Simulation summary

compound & space group & system & theory & remark & result & experimental value \\
\hline
WPd$_3$ & P6$_3$/mmc & - & r2SCAN+SOC & - & density of states within about 0.2 eV of the Fermi level 0.745 states/eV per atom & - \\
CaScCu$_2$Pb$_2$ & P$\bar{3}$m1 & biaxially strained by +1.5% in the (0001) plane, cell otherwise fixed & HSE06 hybrid DFT & - & density of states within about 0.2 eV of the Fermi level 0.340 states/eV per atom; mean in-plane stress, positive in tension 2.419 GPa & - \\
NbV$_2$C & Cmcm & - & AM05 & doubtful: it includes the strain energy of another functional's geometry & energy of formation -0.4 eV/atom & - \\
Ta3Mo3Pt2 & R32 & - & r2SCAN meta-GGA & - & lowest optical phonon at the zone centre (negative if imaginary) 87.40 cm⁻¹ & - \\
ZrSiC$_2$ & P3m1 & - & DFT-LDA & - & mean electron mass 0.24 m_e & - \\
SiGeSe$_4$O$_{12}$ & P$\bar{1}$ & - & GGA-PBEsol & doubtful & hole mass (harmonic mean over directions) 3.689 m_e & - \\
Ti$_3$W & Amm2 & - & OFR2 & - & energy of formation 0.0 eV/atom & - \\
Cs$_2$SeS$_2$ & Cmc2$_1$ & - & GGA-PBEsol & - & energy of formation -0.9 eV/atom & - \\
Sc2S & P4/nmm & - & GGA-PBEsol & - & density of states within about 0.2 eV of the Fermi level 0.844 states/eV per atom & - \\
Nb2RuCu & Cmmm & - & HSE06 hybrid DFT & - & lowest optical phonon at the zone centre (negative if imaginary) 122.5 cm⁻¹ & - \\
Au$_3$ZnAl$_2$ & P4/mmm & in the Ni$_3$ZnAl$_2$ lattice & r2SCAN+rVV10 & - & density of states within about 0.2 eV of the Fermi level 0.175 states/eV per atom & - \\
NaAgF6 & R-3 & -1% uniaxial strain along [1-100] & r2SCAN+rVV10 & - & calculated band gap 2.0 eV & - \\
Ti$_4$Ir$_3$RhSb$_4$ & P$\bar{4}$3m & - & r2SCAN meta-GGA & - & bulk modulus 168 GPa & - \\
dihafnium nitride (Hf$_2$N) & R$\bar{3}$m & - & GGA-PBEsol & - & resistivity times mean free path, ρλ (along c) 7.909 10⁻¹⁶ Ω m²; energy relative to the P-3m1 structure 62.60 meV/atom & - \\
BaMgAsCl & P4/nmm & - & GGA-PBEsol & doubtful & hole mass (harmonic mean over directions) 1.704 m_e & - \\
germanium oxide (GeO$_2$) & I4$_1$/amd & - & PET-OMat-S (machine-learned potential) & - & volume 11 Å³/atom & GeO2 (P42/mnm): volume = 9.22 Å³/atom (diffraction) \\
CuAgTe4O10 & P-1 & - & rVV10 & - & net moment 0.0 μB/atom & - \\
Ti$_3$Ir$_2$AuGa$_2$Al & Amm2 & - & r2SCAN meta-GGA & - & energy of formation -0.8 eV/atom & - \\
Hg$_4$SiGe$_3$ & R3m & - & r2SCAN meta-GGA & - & energy of formation 0.3 eV/atom & - \\
3R-MoSSe & R3m & - & PET-OMat-S+D3(BJ) (machine-learned potential) & without LO-TO splitting & top optical phonon 437 cm-1 & MoSSe (Janus 2H-type monolayer, P3m1): highest zone-centre phonon = 441 cm⁻¹ (monolayer, 298 K, Raman) \\
GaAl$_3$P$_2$Bi$_2$ & R3m & (0001) plane strained biaxially by -0.75% & SG4 & - & lowest optical phonon at the zone centre (negative if imaginary) 22.57 cm⁻¹ & - \\
ZrNbMoIr & F-43m & - & MACE-MPA-0 (machine-learned potential) & - & lowest optical phonon at the zone centre (negative if imaginary) 142.3 cm⁻¹ & - \\
Sc$_2$Ti$_4$C$_3$ & C2/m & - & HSE06 hybrid DFT & - & volume 14 Å³/atom & - \\
Sr$_4$Ga$_6$O$_{12}$Te & I$\bar{4}$3m & - & GGA-PBEsol & - & Poisson's ratio (Hill average) 0.386; longitudinal speed of sound in a polycrystal 5.041 km/s; transverse speed of sound in a polycrystal 2.173 km/s; elastic Debye temperature 273.1 K & - \\
VMn$_3$Sn$_2$C$_2$ & P3m1 & in the VMn$_3$Ga$_2$C$_2$ lattice & DFT-LDA & doubtful & net moment 0.2 μB/atom & - \\
HfPbSi2CGe3 & Cm & - & GGA-PBEsol & - & volume 20 Å³/atom & - \\
Ba$_4$As$_2$HBr & R$\bar{3}$m & - & PET-OMAD-S (machine-learned potential) & - & volume 34 Å³/atom & - \\
Fr$_2$Cu$_2$TiTe$_4$ & C222 & - & PET-MAD-S 1.6+D3(BJ) (machine-learned potential) & - & bulk modulus 27 GPa & - \\
V$_3$P & Pm$\bar{3}$n & - & r2SCAN+SOC & - & volume 12 Å³/atom & - \\
CSbO$_3$ & R$\bar{3}$m & - & rVV10 & without LO-TO splitting & top optical phonon 1415 cm-1 & - \\
Pd$_3$Se$_2$ & R32 & at p = 5 GPa & MACE-MPA-0 (machine-learned potential) & - & lowest optical phonon at the zone centre (negative if imaginary) 93.50 cm⁻¹ & - \\
TiMnRhSn & F$\bar{4}$3m & - & HISS & - & elastic constant C44 146.2 GPa; Poisson's ratio (Hill average) 0.238; longitudinal speed of sound in a polycrystal 6.422 km/s; transverse speed of sound in a polycrystal 3.764 km/s; elastic Debye temperature 509.4 K & - \\